We ran GGA-PBEsol on Ni₃Sn₄ in C2/m, #12 (applied [010]–[100] shear of +3.6%) and found that its density of states N(E) averaged over approximately E_F ± 0.2 eV is 0.411 states/eV per atom, its E(ε) − E(0) is 3.772 meV per atom and its stress in shear is 1.908 GPa.

When Cs₃TeO₄H in P4̄3m, #215 is calculated with mBEEF, the m_h* (harmonic average over directions) is 0.859 mₑ.

We ran HSE on BaLa₃ in P4/mmm, #123 and found that its calculated band gap E_g is 0.00 eV.

When Zr2TiRh3 in P4/mmm is calculated with r²SCAN, the volume is 16.6 Å^3/atom.

We ran r²SCAN on GaB₂As₂Sb in Imm2, #44 and found that its lattice parameter a is 3.639 Å, its unit-cell parameter b is 11.20 Å, its lattice parameter c is 5.260 Å, its mass density is 5.621 g cm⁻³ and its nearest-neighbor distance averaged over all atoms is 2.179 Å.

We ran HSE on PbIn₄P₄Se in R3m, #160 (constrained to the CdIn₄P₄Se lattice) and found that its wavenumber of the lowest-lying optical phonon at the Brillouin zone centre (negative if imaginary) is -34.69 cm^-1.

When Nb₃Rh in Pm3̄n, #223 is calculated with GGA-PBEsol, the electron-phonon coupling strength λ is 0.743 and the mean free path of electrons at 300 K is 3.427 nm.

We ran HSE06+D3(BJ) on Sn₂TeSe₅S in Cm, #8 and found that its volume is 24.7 Å^3/atom.

When PdGe (palladium monogermanide) in P2₁3, #198 (constrained to the NiGe lattice) is calculated with SevenNet-0 (machine-learned potential) (remark: without LO-TO splitting), the maximum zone-center phonon frequency (no LO-TO splitting) is 288 cm^-1.

We ran r2SCAN+D3(BJ) on HfSeH2 in R-3m (-3% biaxial strain in the (0001) plane, other dimensions held) and found that its calculated band gap E_g is 0.64 eV.

When RuCuBi₂O₆ in R3, #146 (at p = 2 GPa) is calculated with optPBE-vdW (remark: not the ground state), the density of states N(E) averaged over approximately E_F ± 0.2 eV is 0.379 states/eV per atom, the spin polarization near the Fermi level is 0.98 % and the largest on-site spin moment is 1.506 μB.

When Bi₂AsSe₂ in C2/m, #12 is calculated with TM, the formation enthalpy is -0.28 eV atom⁻¹.

We ran AK13 on Ga₄AlP₂As₃ in R3m, #160 and found that its one-third of the trace of the high-frequency dielectric tensor is 8.867 and its long-wavelength refractive index n_∞ averaged over polarisation directions is 2.978.

We ran GGA-PBEsol on Au₃Ag₂In in P6̄m2, #187 (applied [112̄0]–[0001] shear of +0.75%) and found that its density of states N(E) averaged over approximately E_F ± 0.2 eV is 0.280 states/eV per atom, its E(ε) − E(0) is 0.134 meV per atom and its stress in shear is 0.293 GPa.

We ran GGA-PBEsol on Li3NbS4 in P-43m (remark: without LO-TO splitting) and found that its maximum zone-center phonon frequency (no LO-TO splitting) is 482 cm^-1.

When MgCd₂Zn₂O₅ in R3m, #160 ((101̄0) plane strained biaxially by +1%) is calculated with HSE (remark: without LO-TO splitting), the maximum zone-center phonon frequency (no LO-TO splitting) is 626 cm^-1.

When SnF₃ in C2/m, #12 is calculated with r2SCAN+D3(BJ), the mass density is 5.754 g cm⁻³, the nearest-neighbor distance averaged over all atoms is 2.057 Å, the lattice parameter a is 5.128 Å, the unit-cell parameter b is 6.474 Å, the lattice parameter c is 6.135 Å and the cell angle beta (conventional cell) is 95.18 degrees.

When InBSb₂ in P4̄m2, #115 (uniaxial [100] strain of -1%) is calculated with r2SCAN+D4, the density of states N(E) averaged over approximately E_F ± 0.2 eV is 0.079 states/eV per atom, the E(ε) − E(0) is 0.733 meV per atom and the axial stress under uniaxial loading (tensile positive) is -0.857 GPa.

We ran r2SCAN+D3(BJ)-ATM on CsAg₂ScP₂O₈ in P3̄m1, #164 and found that its effective mass of electrons is 0.47 mₑ.

When CsRbCd₂P₂ in P4mm, #99 is calculated with PBEsol0+SOC, the calculated band gap E_g is 1.78 eV.

When half-Heusler sodium zinc antimonide in F4̄3m, #216 is calculated with TPSSh, the volume is 23.1 Å^3/atom. Experiment gives NaZnSb (P4/nmm) a volume of 24.61 Å³/atom (diffraction).

When ZrPtS₃Te in P3m1, #156 is calculated with rVV10, the formation enthalpy is -0.84 eV atom⁻¹.

When HfMoZrCN2 in Cmcm (at 8 GPa) is calculated with r²SCAN, the volume is 11.2 Å^3/atom.

We ran GGA-PBEsol on CdIn₄Sb₄S in R3m, #160 and found that its bulk modulus is 44 GPa.

We ran PET-OMat-S (machine-learned potential) on GaAl₂PAs₂ in I4̄m2, #119 and found that its C44 is 52.74 GPa, its Poisson's ratio (Voigt–Reuss–Hill average) is 0.251, its Vickers hardness (empirical model) is 6.252 GPa, its v_L (polycrystal) is 5.787 km/s, its polycrystalline shear wave velocity is 3.337 km/s and its θ_D from the mean sound velocity is 389.8 K.

We ran GGA-PBEsol on ScHfSnN in P-3m1 and found that its calculated band gap E_g is 0.00 eV.

When AgAlSe₂ (silver aluminium selenide) in P3m1, #156 (uniaxial [11̄00] strain of -0.75%) is calculated with evGW0@r2SCAN, the calculated band gap E_g is 2.06 eV. Experiment gives unstrained AgAlSe2 (chalcopyrite, I-42d) a band gap of 2.55 eV.

When YAgTe₂ in P3m1, #156 is calculated with HSE, the calculated smallest valence-to-conduction band gap at the same k-point is 2.436 eV.

When WPtCu in I4mm, #107 is calculated with GGA-PBEsol, the in-plane ρλ product is 9.332 10⁻¹⁶ Ω m², the c-axis resistivity–mean free path product is 17.12 10⁻¹⁶ Ω m², the Poisson's ratio (Voigt–Reuss–Hill average) is 0.296, the v_L (polycrystal) is 4.895 km/s, the polycrystalline shear wave velocity is 2.634 km/s and the θ_D from the mean sound velocity is 363.9 K.

When orthorhombic platinum silicide ((100) plane strained biaxially by +3%) is calculated with mBEEF, the density of states N(E) averaged over approximately E_F ± 0.2 eV is 0.255 states/eV per atom, the E(ε) − E(0) is 25.60 meV per atom and the ⟨σ_∥⟩ (tension positive) is 9.003 GPa.

We ran HSE on Zn₃S₂Te in Imm2, #44 and found that its lattice parameter a is 4.010 Å, its unit-cell parameter b is 12.03 Å, its lattice parameter c is 5.644 Å, its mass density is 4.733 g cm⁻³, its nearest-neighbor distance averaged over all atoms is 2.399 Å and its average distance from Zn to its 4 nearest neighbors is 2.458 Å.

When Sr₂WO₅ in C2/c, #15 is calculated with BLYP, the calculated band gap E_g is 2.45 eV. When Sr2WO5 (Pna21) is measured, the band gap is 4.0 eV (powder, UV-vis diffuse reflectance).